At the r²SCAN+U level, Sr2GaCrO6 (#225) shows a mean atomic volume of 11.3 A^3/atom.
At the r2SCAN meta-GGA level, BaCa2N2 (#164) shows a mean atomic volume of 20.0 A^3/atom.
At the optB86b-vdW level, NaCu3Hf2O6 (#12) shows a mean atomic volume of 13.6 A^3/atom.
According to r2SCAN meta-GGA, LuTiN2 (#166) has a mean atomic volume of 11.2 A^3/atom.
At the r²SCAN+rVV10 level, Na2C2O4 (P-1) shows a mean atomic volume of 11.7 A^3/atom. When Na2C2O4 (P21/c) is measured, the volume is 11.71 Å³/atom (140 K, diffraction).
At the rev-vdW-DF2 level, Ti3HCl5 (#157) shows a mean atomic volume of 19.0 A^3/atom.
According to r²SCAN+rVV10, Ge3As2Te6 (#166) has a mean atomic volume of 27.1 A^3/atom.
According to r²SCANh, La16In14SnRuO48 (#2) has a mean atomic volume of 13.9 A^3/atom.